Computed values

BeCo2Ta [Fm-3m]; r²SCAN; atomic volume 12 Å3/atom
Au(AsF6)F2 [P-1]; r²SCAN+rVV10; atomic volume 14 Å3/atom
CrS3Sc [Pnma]; r²SCAN; atomic volume 18 Å3/atom
TbNbO4 (terbium niobate) [C2/m]; r²SCAN; atomic volume 15 Å3/atom [experiment: TbNbO4 (C2/c): volume 12.99 Å³/atom (296 K, diffraction)]
WSe4 [C2/c]; r²SCAN+rVV10; atomic volume 22 Å3/atom
S4SnTi5 [P-6m2], without spin polarization; GGA-PBE; atomic volume 16 Å3/atom
ZrFeIr3Pt [I4/mmm]; r²SCAN; atomic volume 15 Å3/atom
MoPt2Zn [P4/mmm]; r²SCAN; atomic volume 15 Å3/atom